Computed values

formula	symmetry	case	theory	remark	result	lab value
NaCrN$_{2}$ (sodium chromium nitride)	I$\bar{4}$2d, tetragonal	biaxially strained by +1.6% in the (001) plane	DFT (PBE)	-	near-Fermi-level density of states (DOS, window half-width ≈ 0.2 eV) 0.374 states/eV per atom; spin polarisation near the Fermi level 57.89 %; maximum local spin moment 1.066 μB; strain energy 1.721 meV/atom; direction-averaged in-plane stress σ$_{ip}$ (positive for tension) 1.377 GPa	-
V$_{2}$S$_{3}$Se	P$\bar{6}$m2, hexagonal	biaxially strained by +3% in the (0001) plane	PBE+D3(BJ)	-	relative change in the (0001) interplanar spacing -1.373 %	-
hexagonal La2O3	P-3m1	at 3 GPa	DFT (PBEsol)	-	computed minimum direct energy gap 3.833 eV	La2O3 (C-form, Ia-3): optical gap 5.6 eV (film, onset of strong absorption, UV absorption edge)
VAl3O6	R3	-3% biaxial strain in the (0001) plane, other dimensions held	DFT (PBE)	-	net spin moment 0.20 μB/atom	-
CdSnSb$_{2}$ (cadmium tin antimonide)	R3m, rhombohedral	under uniaxial strain of +1.5% in the [1$\bar{1}$00] direction, other dimensions fixed	DFT (LDA)	-	computed energy band gap 0.00 eV	-
δ-molybdenum mononitride	P6$_{3}$mc, hexagonal	biaxially strained by -2% in the (0001) plane	DFT (PBEsol)	-	relative change in the (0001) interplanar spacing 1.268 %	-
intermetallic LiNi	Pm$\bar{3}$m, cubic	-	SevenNet-0 (machine-learned potential)	-	formation energy 0.09 eV per atom	-
rutile NbO2	P42/mnm	-	DFT (PBEsol)	-	D$_{calc}$ 5.940 g/cm^3; mean distance to the closest neighbouring atom 2.010 Å; a-axis length 4.918 Å; cell length c 2.887 Å; average distance from the Nb site to its 6 nearest neighbors 2.042 Å	density 5.9 g/cm³ (rutile type), a = 4.846, c = 3.031 Å (rutile, high-temperature form)
baddeleyite-type TiO2	P21/c	+4.5% shear strain between [001] and [010]	DFT (r2SCAN)	-	mean distance to the closest neighbouring atom 1.910 Å; minimum distance from Ti to its nearest neighbors 1.870 Å; distance from titanium to the furthest atom in its first coordination sphere 2.287 Å	-
MnTaN2	P-6m2	-	DFT (PBE)	not the ground state	average volume per atom 10.0 A^3/atom	-
Ti3Nb2N5	Immm	-1% biaxial strain in the (001) plane	DFT (PBE)	-	near-Fermi-level density of states (DOS, window half-width ≈ 0.2 eV) 0.441 states/eV per atom	-
zinc telluride	P6$_{4}$22, hexagonal	-	DFT (LDA)	-	softest optical mode frequency at q = 0 (negative if unstable) 41.01 1/cm	-
cadmium telluride	-	using the HgTe cell parameters	DFT (PBEsol)	without LO-TO splitting	highest phonon wavenumber at q = 0 (without LO–TO splitting) 137 1/cm	unstrained CdTe (F-43m): highest zone-centre phonon 141 cm⁻¹ (Raman scattering)
HfSiC$_{2}$	P6$_{3}$mc, hexagonal	-	DFT (PBEsol)	without LO-TO splitting	highest phonon wavenumber at q = 0 (without LO–TO splitting) 815 1/cm	-
GeSi$_{3}$O$_{8}$	Cmmm, orthorhombic	-	GW (G0W0@PBEsol)	-	computed minimum direct energy gap 6.224 eV	-
SrPbTi$_{2}$O$_{6}$ (strontium lead titanium oxide)	P4/mmm, tetragonal	-	LDA+U	-	average volume per atom 11.8 A^3/atom	-
NbSTe	P$\bar{6}$m2, hexagonal	strained +2.4% in shear between [1$\bar{1}$00] and [0001]	r²SCAN+D3(BJ)	-	near-Fermi-level density of states (DOS, window half-width ≈ 0.2 eV) 1.095 states/eV per atom; strain energy 0.345 meV/atom; shear stress τ 0.214 GPa	-
InGaAsSb	Pmm2, orthorhombic	biaxially strained by +2.4% in the (001) plane	PET-MAD-S 1.6 (machine-learned potential)	-	strain energy 7.526 meV/atom; direction-averaged in-plane stress σ$_{ip}$ (positive for tension) 1.717 GPa	-
GeSi$_{7}$	Cm, monoclinic	P = 0.5 GPa	hybrid DFT (HSE06)	-	computed energy band gap 1.15 eV	-
Mn$_{2}$HF	P$\bar{4}$m2, tetragonal	-	DFT (PBE)	doubtful	formation energy -0.53 eV per atom	-
NbCo	Pm-3m	+0.5% uniaxial strain along [111]	DFT (PBEsol)	-	near-Fermi-level density of states (DOS, window half-width ≈ 0.4 eV) 1.144 states/eV per atom; maximum local spin moment 1.127 μB; strain energy 0.113 meV/atom; uniaxial stress (+ tensile, − compressive) 0.731 GPa	-
zirconium nitride chloride	-	2D sheet, uniaxial strain ε$_{yy}$ = +1.5%, y in-plane and ⊥ shortest lattice vector	SevenNet-0 (machine-learned potential)	without LO-TO splitting	highest phonon wavenumber at q = 0 (without LO–TO splitting) 531 1/cm	-
Cu2GaN2I	I-4m2	-	SevenNet-l3i5 (machine-learned potential)	-	elastic modulus C$_{44}$ 22.41 GPa	-
Ga2AlAsSb2	Imm2	-	DFT (PBE)	-	softest optical mode frequency at q = 0 (negative if unstable) 52.51 1/cm	-
PtNiGeSi	P4mm	-	PET-OMat-S (machine-learned potential)	without LO-TO splitting	highest phonon wavenumber at q = 0 (without LO–TO splitting) 290 1/cm	-
manganese nickel nitride	P$\bar{4}$m2, tetragonal	biaxially strained by -1.2% in the (001) plane	SevenNet-l3i5 (machine-learned potential)	doubtful	strain energy 1.521 meV/atom; direction-averaged in-plane stress σ$_{ip}$ (positive for tension) -1.547 GPa	-
Pb$_{2}$HfZrO$_{6}$ (lead hafnium zirconium oxide)	P4/mmm, tetragonal	-	hybrid DFT (HSE06)	-	computed energy band gap 3.49 eV	-
Mg$_{4}$HfTiO$_{8}$ (magnesium hafnium titanium oxide)	P222$_{1}$, orthorhombic	-	DFT (r2SCAN)	doubtful	effective mass of electrons 5.25 m0	-
SnPbZrTiO6	Imm2	+1.2% biaxial strain in the (001) plane	DFT (r2SCAN)	doubtful	effective mass of electrons 1.03 m0	-
intermetallic AgNiCuAl	P4mm, tetragonal	-	DFT (PBEsol)	-	D$_{calc}$ 8.214 g/cm^3; mean distance to the closest neighbouring atom 2.504 Å; a-axis length 2.904 Å; cell length c 6.162 Å; average distance from the Ag site to its 14 nearest neighbors 2.796 Å	-
LiIrGa2	Fm-3m	-3% biaxial strain in the (001) plane	DFT (r2SCAN)	-	average volume per atom 13.6 A^3/atom	unstrained LiIrGa2 (Fm-3m): volume 13.53 Å³/atom (diffraction)
SbGaNAs	Pmm2, orthorhombic	-	PBE+D3(BJ)	-	softest optical mode frequency at q = 0 (negative if unstable) 64.74 1/cm	-